Formula; Space group; Case; Method; Remark; Result; measured
ScCu2Si; Cmcm, No. 63; -; PET-MAD-S 1.6 (machine-learned potential); without LO-TO splitting; highest-frequency Γ mode without LO–TO splitting 370 cm⁻¹; -
AlNbCN; P3m1; (11-20) surface, 6.4 Å film; HSE06; -; computed band gap 0.85 eV; -
MgLa2Pd3As4; P-4m2, No. 115; -; HSE12s; -; mean density of states in a window of roughly ±0.4 eV centred on EF 0.273 states/eV per atom; -
LaY5Al4; P4/mmm, No. 123; -; PBEsol; -; formation energy -0.35 eV/atom; -
Al5BN3As3; P3m1; O substituting for N (site 1 of 3), 1 in 12; HSE12; -; mean density of states in a window of roughly ±0.4 eV centred on EF 0.066 states/eV per atom; -
Cs2N3Br; P4/mbm, No. 127; neutral Cs-site vacancy, 24 atoms per supercell, pure elements as reference; r2SCAN; -; E_form 4.44 eV; -
Li2NiO2; -; film, in (0001) orientation,, ≈10 Å thick, Li → Cu substitution at the outermost Li sites; r2SCAN; -; magnetization M 0.39 μ_B/atom; -
SrCaNCl (11-20) surface; R3m, No. 160; 11.2 Å thin film; revTPSS; doubtful: it includes the strain energy of another functional's geometry; specific surface energy 0.87 J m-2; -
Mn3Ge; P63/mmc; (10-11) surface, 12.0 Å film; HISS; doubtful: it includes the strain energy of another functional's geometry; specific surface energy 0.90 J m-2; -
Co3AgPd2Sb6; R-3; -; PBEsol; -; "mean density of states in a window of roughly ±0.4 eV centred on EF 0.621 states/eV per atom; maximum phonon frequency at Γ (simulation cell) 241.9 cm⁻¹; E_mix (ref. CoPdSb2 and CoAgSb2, both P-3m1) 6.207 meV/atom"; -
Y5Ir3; P6_3/mcm, No. 193; substitutional Ni on the Ir site, substituted fraction x = 1/12; PBEsol; -; substitution energy 1.13 eV; -
CaCrP2O7; P-1; neutral O vacancy (site 1 of 7), 44-atom cell; r2SCAN; not the ground state; "mean outward displacement of first-shell atoms from the defect site -0.336 Å; maximum atomic displacement in the host lattice 0.422 Å"; -
NiAl2O4; I4_1/amd, No. 141; -; SCAN+rVV10; -; "mean density of states in a window of roughly ±0.4 eV centred on EF 0.430 states/eV per atom; spin polarization ratio near the Fermi energy -100 %; highest spin moment of any atom 1.656 Bohr magnetons"; -
ZrTaC2; P3m1, No. 156; neutral Zr-site vacancy (site 3 of 3), 36 atoms/cell; r2SCAN; -; "mean outward displacement of first-shell atoms from the defect site 0.107 Å; maximum atomic displacement in the host lattice 0.116 Å"; -
GaAlBAs2P; C2, No. 5; -; PBEsol; doubtful: it relaxed to a cell whose proportions differ from the given one's by over 8%; electron effective mass m* 0.40 mₑ; -
V2Al3; C2/m, No. 12; substitutional Ge on the Al site (14-fold site), with 11.1% germanium; LDA; doubtful: the average over energy may be far from the value at the Fermi level itself, and can even change the other way; mean density of states in a window of roughly ±0.4 eV centred on EF 0.514 states/eV per atom; -
Ni6GaAl5; Cmmm, No. 65; -; LDA; -; mean density of states in a window of roughly ±0.4 eV centred on EF 0.453 states/eV per atom; -
ZrFeNi2Pd2; Imm2, No. 44; -; r²SCAN-L; doubtful: it includes the strain energy of another functional's geometry; E_mix (ref. ZrFeNi4 and ZrFePd4, both F-43m) -2.602 meV/atom; -
Sc2RhGa3; P63/mmc; (10-10) surface, 13.6 Å film; PBEsol; -; electron work function 3.52 eV; -
Ca4MgTe5 (11-20) surface; R-3m, No. 166; 6.6 Å thin film; HSEsol; -; computed band gap 1.54 eV; -
LuCo2Ge2; I4/mmm; In substituting for Ge, 1 in 10; optPBE-vdW; -; mean density of states in a window of roughly ±0.4 eV centred on EF 0.693 states/eV per atom; -
Ru3GeSi2; P4/mmm, No. 123; -; PBEsol; -; mean density of states in a window of roughly ±0.2 eV centred on EF 0.151 states/eV per atom; -
ZnGaBi; F-43m, No. 216; -; SevenNet-0 (machine-learned potential); without LO-TO splitting; highest-frequency Γ mode without LO–TO splitting 111 cm⁻¹; -
ceria (CeO2); Fm-3m, No. 225; substitutional C on the O site, with 6.25% carbon; PBEsol; -; "cell parameter a 5.422 Å; average of the 4 shortest interatomic distances from the doping site 2.397 Å; ΔV_atom/V_atom 1.343 %"; -
YFe4P12; Im-3, No. 204; -; PBEsol; -; K0 175 GPa; bulk modulus 144 GPa (synchrotron powder XRD in diamond anvil cell to 10 GPa)
Ca2GeS4; P2_1, No. 4; neutral Ca-site vacancy (site 1 of 2), 28 atoms/cell; evGW@r²SCAN; -; "computed maximum bandgap in the neighbourhood of the Fermi energy 4.461 eV; computed E_gap (HOMO-LUMO) 4.461 eV"; -
ZrGeO4 (010) surface; P2_1/c, No. 14; 7.0 Å thin film; HSE06; -; conduction band minimum below the vacuum level 4.05 eV; -
Y4RuIr2; R-3m, No. 166; -; r²SCAN+D3(BJ); -; cell volume per atom 22.0 Å^3/atom; -
CaInCl3; Cmcm, No. 63; substitutional Zn on the In site, substituted fraction x = 1/6; optPBE-vdW; -; "total magnetic moment per cell 1 Bohr magnetons; highest spin moment of any atom 0.375 Bohr magnetons"; -
B3InSb3As; Pmm2, No. 25; -; r2SCAN; -; cell volume per atom 20.5 Å^3/atom; -
In2CuAu3Sn3; P3m1, No. 156; -; N12; -; mean density of states in a window of roughly ±0.2 eV centred on EF 0.340 states/eV per atom; -
HfNb2TiO8; Pm, No. 6; -; HISS; -; mean density of states in a window of roughly ±0.4 eV centred on EF 0.148 states/eV per atom; -